Calculated properties

r²SCAN predicts that wurtzite cadmium(II) sulfide (P6_3mc, #186) (under uniaxial strain of -1.5% in the [1-100] direction) (remark: without LO-TO splitting) has a highest zone-center phonon frequency of 298 cm⁻¹. In experiments on CdS (F-43m), the highest zone-centre phonon is 246 cm⁻¹ (film, 4.1 nm, 100 K, in situ resonant Raman).

PET-OMat-S (machine-learned potential) predicts that Cs4Li2Na2Se3Te (Fmm2, #42) (pressure: 1.5 GPa) (remark: without LO-TO splitting) has a highest zone-center phonon frequency of 287 cm⁻¹.

WC predicts that SrLiN (I4mm) has a hole mass (harmonic mean over directions) of 0.723 m_e.

PET-OMat-S (machine-learned potential) predicts that Rh2PtAl (P4/mmm) has a bulk modulus of 212 GPa.

r²SCAN predicts that In3S6Sc2Y (C2/m, #12) has a hole mass (harmonic mean over directions) of 0.299 m_e.

PET-OMAD-S (machine-learned potential) gives copper zinc tin sulphide (I-42m, #121) a volume of 19.4 Å³ per atom. Experiment gives Cu2ZnSnS4 (I-4) a volume of 20.02 Å³/atom (293 K, diffraction).

r²SCAN gives Al2AsGa2N3 (Cmm2, #35) (remark: without LO-TO splitting) a highest zone-center phonon frequency of 587 cm⁻¹.

LDA gives Ag2KSbSe4 (I-42m, #121) ((100) biaxial strain, ε = -0.5%) a density of states within about 0.2 eV of the Fermi level of 0.033 states/eV per atom.

WC gives Mo6Ta2TiZr (Amm2, #38) a calculated band gap of 0.00 eV.

PBEsol gives AuCl3Cs4 (Pm-3m, #221) a volume of 41.9 Å³ per atom.

r²SCAN predicts that ordered Ge0.25Si0.75 (P-4m2, #115) has a lattice constant a of 3.884 Å, a lattice constant c of 10.97 Å, a density of 3.148 g/cm³, a mean distance to the nearest neighbour of 2.372 Å, a shortest distance from Si to its first shell of neighbours of 2.361 Å and a longest distance from Si to its first shell of neighbours of 2.394 Å.

revTPSS gives Hf2Te6Ti (C2/m, #12) a calculated band gap of 0.00 eV.